| Compound | Symmetry | System | measured | Method | Remark | Result |
|---|---|---|---|---|---|---|
| orthorhombic tridymite (SiO$_{2}$) | C222$_{1}$ | +1.5% uniaxial strain along [100], other dimensions held | - | PBE | - | mean distance to the nearest neighbour 1.630 Å; shortest distance from Si to its first shell of neighbours 1.624 Å; longest distance from Si to its first shell of neighbours 1.637 Å |
| WC-type NbN | - | - | - | PBE | - | density of states within about 0.2 eV of the Fermi level 0.114 states/eV per atom; energy relative to the wurtzite structure -387.2 meV/atom |
| Ga$_{2}$TeSe | P$\bar{3}$m1 | - | - | MACE-MPA-0+D3(BJ) (machine-learned potential) | - | shear modulus (Hill average) 19.19 GPa; Young's modulus (Hill average) 47.97 GPa; elastic constant C11 71.13 GPa; elastic constant C12 21.25 GPa; elastic constant C13 14.80 GPa; elastic constant C33 49.54 GPa |
| In$_{2}$GaAl$_{3}$P$_{6}$ | P$\bar{4}$m2 | -3% biaxial strain in the (110) plane, other dimensions held | - | PBE | - | calculated smallest direct gap 1.488 eV |
| Ti$_{7}$NbN$_{8}$ | C2/m | - | - | SevenNet-l3i5 (machine-learned potential) | - | formation energy -1.67 eV/atom |
| rutile-type ZrO$_{2}$ | P4$_{2}$/mnm | - | ZrO2 (monoclinic, P21/c): smallest direct gap 5.3 eV (electron energy loss spectroscopy) | HSE06@PBE | - | calculated smallest direct gap 5.625 eV |
| TaV2MoSi4 | Pmmm | at 4 GPa | - | PBEsol | - | lattice constant a 3.280 Å; lattice constant b 4.339 Å; lattice constant c 7.562 Å; density 7.578 g/cm³; mean distance to the nearest neighbour 2.492 Å; mean distance from the Mo site to its 12 nearest neighbours 2.686 Å |
| InAlO3 | P63/mmc | - | - | GW (G₀W₀@PBEsol) | - | calculated smallest direct gap 4.448 eV |
| Mg$_{2}$CdZnO$_{4}$ | P3m1 | +6.75% shear strain between [1-100] and [0001] | - | MACE-MPA-0 (machine-learned potential) | without LO-TO splitting | highest zone-center phonon 567 cm-1 |
| Hg$_{4}$SnSeTe$_{4}$ | R3m | - | - | PET-OMAD-S (machine-learned potential) | - | volume 26.8 Å³/atom |
| Li$_{6}$CoBi$_{2}$ | P$\bar{6}$2m | - | - | LDA | - | calculated band gap 0.00 eV |
| Zr3TaAl2C2 | P3m1 | -1.5% uniaxial strain along [0001] | - | LAK | - | density of states within about 0.2 eV of the Fermi level 0.331 states/eV per atom |
| TiO2 | P42/mnm | on the lattice of SnO2 | unstrained TiO2 (rutile, P42/mnm): smallest direct gap 3.2 eV | GW (G₀W₀@PBE) | - | calculated smallest direct gap 2.702 eV |
| InGa$_{3}$Te$_{4}$ | P3m1 | +1.5% uniaxial strain along [1-100] | - | SevenNet-l3i5+D3(BJ) (machine-learned potential) | - | energy relative to the unstrained cell 0.943 meV/atom; uniaxial stress, positive in tension 0.657 GPa |
| 2H-WSSe | - | +1.8% shear strain between [0001] and [11-20] | - | PBE+D3(BJ) | - | static dielectric constant 12.6 |
| Ga$_{2}$Ge$_{2}$Te$_{5}$ | P$\bar{3}$m1 | - | - | r²SCAN+SOC | doubtful: it includes the strain energy of another functional's geometry | formation energy -0.10 eV/atom |